crystal	space group	case	functional	result	experiment
SiSe2	P63/mmc	-	DFT (PBE)	density 2.014 g/cm³; mean distance to the nearest neighbour 2.318 Å; lattice constant a 7.566 Å; lattice constant c 12.37 Å; mean distance from the Se site to its 2 nearest neighbours 2.318 Å	SiSe2 (phase not stated): density 3.665 g/cm³
vacancy-ordered double perovskite rubidium hexachloropalladate	Fm-3m	-	DFT (PBE)	density 3.085 g/cm³; mean distance to the nearest neighbour 2.625 Å; lattice constant a 10.18 Å; mean distance from the Rb site to its 12 nearest neighbours 3.605 Å	a = 9.87 Å (cubic)
Pb4Sn3Se7	R-3m	R-3m configuration, 29% heteroatomic pairs	DFT-LDA	density 7.707 g/cm³; mean distance to the nearest neighbour 2.979 Å; lattice constant a 4.228 Å; lattice constant c 72.55 Å	-
ScHfFe4	F-43m	+1.5% (110) biaxial strain	DFT (PBEsol)	density 9.045 g/cm³; mean distance to the nearest neighbour 2.555 Å; shortest distance from Sc to its first shell of neighbours 2.828 Å; longest distance from Sc to its first shell of neighbours 3.004 Å; strain normal to the (110) plane -1.201 %	-
willemite-II silicon nitride	-	-1.5% (110) biaxial strain	DFT (PBEsol)	density 3.536 g/cm³; mean distance to the nearest neighbour 1.732 Å; shortest distance from Si to its first shell of neighbours 1.730 Å; longest distance from Si to its first shell of neighbours 1.745 Å; strain normal to the (110) plane 0.859 %	unstrained Si3N4 (phase not stated): density 3.18 g/cm³ (ceramic, >99% pure)
CaPbZrTiO6	Aem2	-	DFT (PBEsol)	density 6.119 g/cm³; mean distance to the nearest neighbour 2.022 Å; lattice constant a 7.939 Å; lattice constant b 7.899 Å; lattice constant c 8.350 Å	-
SnGePb14	P-4m2	-	DFT (PBE)	density 7.607 g/cm³; mean distance to the nearest neighbour 2.964 Å; lattice constant a 9.857 Å; lattice constant c 6.947 Å; mean distance from the Pb site to its 4 nearest neighbours 3.031 Å	-
rock-salt YSb	Fm-3m	-	DFT (PBE)	density 5.859 g/cm³; mean distance to the nearest neighbour 3.102 Å; lattice constant a 6.204 Å; mean distance from the Sb site to its 6 nearest neighbours 3.102 Å	density 5.97 g/cm³ (cubic), a = 6.165 Å (single crystal, 293 K, single-crystal X-ray diffraction)
PdCoOTe	R3m	-	DFT (PBEsol)	density 8.197 g/cm³; mean distance to the nearest neighbour 2.104 Å; lattice constant a 3.173 Å; lattice constant c 21.53 Å	-
cobalt (Co)	Fm-3m	(001)-layered antiferromagnetic order	DFT (PBEsol)	density 9.948 g/cm³; mean distance to the nearest neighbour 2.405 Å	Co (fcc, Fm-3m): density 8.8 g/cm³ (298 K)
Mo2RuN3	P-6m2	-	DFT (PBEsol)	density 9.361 g/cm³; mean distance to the nearest neighbour 2.118 Å; lattice constant a 2.833 Å; lattice constant c 8.551 Å; mean distance from the Ru site to its 6 nearest neighbours 2.292 Å	-
Sn2Zn3O5	Imm2	-	DFT (PBE)	density 5.672 g/cm³; mean distance to the nearest neighbour 2.023 Å; lattice constant a 3.381 Å; lattice constant b 17.79 Å; lattice constant c 5.000 Å; mean distance from the Sn site to its 4 nearest neighbours 2.398 Å	-
FeReS4	P2/m	-	DFT (PBEsol)	density 7.133 g/cm³; mean distance to the nearest neighbour 2.237 Å; lattice constant a 4.717 Å; lattice constant b 3.269 Å; lattice constant c 5.592 Å; β of the conventional cell 90.88 °	-
ordered SnS0.5Se0.5	R-3m	-	r2SCAN meta-GGA	density 5.590 g/cm³; mean distance to the nearest neighbour 2.939 Å; lattice constant a 4.186 Å; lattice constant c 20.46 Å; mean distance from the Sn site to its 6 nearest neighbours 2.958 Å	-
aluminum (Al)	Fm-3m	-1.2% (110) biaxial strain	DFT (PBE)	density 2.743 g/cm³; mean distance to the nearest neighbour 2.821 Å; shortest distance from Al to its first shell of neighbours 2.821 Å; longest distance from Al to its first shell of neighbours 2.903 Å; strain normal to the (110) plane 1.687 %	unstrained Al (fcc, Fm-3m): density 2.7 g/cm³
Pb2SnNbO6	P4/mmm	-	DFT (PBE)	density 8.426 g/cm³; mean distance to the nearest neighbour 2.204 Å; lattice constant a 5.871 Å; lattice constant c 4.128 Å; mean distance from the Nb site to its 6 nearest neighbours 2.020 Å	-